orthorhombic BiCuSBr2 (No. 63) | hybrid DFT (HSE06) | calculated least direct gap 1.20 eV
monoclinic NaNiZr2F11 (No. 12) | DFT-PBE | largest atomic moment 1.69 μB | magnetisation 0.00 T | lead of parallel spins over the best other order -2 meV per magnetic atom
1T-LiTiSe2 (P-3m1) | DFT (r2SCAN) | bulk modulus 55 GPa
ZrRu3B2 (P6/mmm) | DFT (r2SCAN) | density 9.16 g/cm³ | cohesive energy 6.66 eV/atom | states at Fermi level 0.795 per eV per atom
rhombohedral ScNbNi2Sn2 (No. 160) | DFT (r2SCAN) | bulk modulus 129 GPa
cubic Ti2RuRh (No. 225) | DFT (r2SCAN) | volume 14.5 Å³/atom
R-MnO2, double counting: following, kelvin: 600 | PBEsol+DMFT at 600 K, paramagnetic | paramagnet's gap by DMFT 1.7 eV | paramagnet's largest lasting local moment along one axis by DMFT 2.9 μB | largest instantaneous local moment along one axis by DMFT 3.13 μB [lab value: MnO2 (β): band gap 0.26 eV (thermal gap from intrinsic conduction, intrinsic conductivity vs temperature)]
D019 Ti3In | DFT (r2SCAN) | density 5.97 g/cm³ | energy above competing phases 10 meV/atom | cohesive energy 4.29 eV/atom | states at Fermi level 0.68 per eV per atom
tetragonal ZnBeS2 (No. 122) | DFT-PBE | volume 17.1 Å³/atom
tetragonal CoMoAs2O6 (No. 122) | r2SCAN+U | largest atomic moment 2.53 μB | magnetisation 0.00 T | lead of parallel spins over the best other order -29 meV per magnetic atom
hexagonal GdHSe (No. 187) | DFT-PBE | calculated band gap 1.23 eV
monoclinic KSmZrO4 (No. 7) | r2SCAN+rVV10 | formation energy -3.25 eV/atom
orthorhombic HgBrCl (No. 36) | r2SCAN+D4 | lattice energy 80.4 kJ/mol
monoclinic Be7Nb2MoN10 (No. 8) | DFT (r2SCAN) | formation energy -1.01 eV/atom
cubic PtAl (No. 225) | DFT (r2SCAN) | formation energy -0.62 eV/atom [lab value: PtAl (P213): formation enthalpy -199.9 kJ/mol, or -1.036 eV/atom (quoted from the de Boer and Pretorius compilations)]
monoclinic MnFeO3 (No. 9) | r2SCAN+U | lead of the best altermagnetic order over the best other 40.7 meV per magnetic atom
cubic RbSn (No. 215) | DFT (r2SCAN) | formation energy -0.18 eV/atom
rhombohedral CoCrO3 (No. 155) | DFT-PBE | volume 9.2 Å³/atom
Ba2La2Mn4O11 (Cmmm) | r2SCAN+U | calculated least direct gap 1.23 eV
rhombohedral Hg2TeSe (No. 160) | r2SCAN+rVV10 | density 7.92 g/cm³ | energy above competing phases 28 meV/atom | cohesive energy 1.85 eV/atom | states at Fermi level 0.02 per eV per atom
monoclinic Cs2HgSiO4 (No. 5) | r2SCAN+rVV10 | volume 18.4 Å³/atom
hexagonal Mn2WO6 (No. 182) | r2SCAN+rVV10 | volume 11.0 Å³/atom
TlMnS2 (C2/m) | DFT (r2SCAN) | magnetic moment 0.00 μB/atom
triclinic Zn2Hf5O11F2 (No. 1) | hybrid DFT (HSE06) | volume 11.3 Å³/atom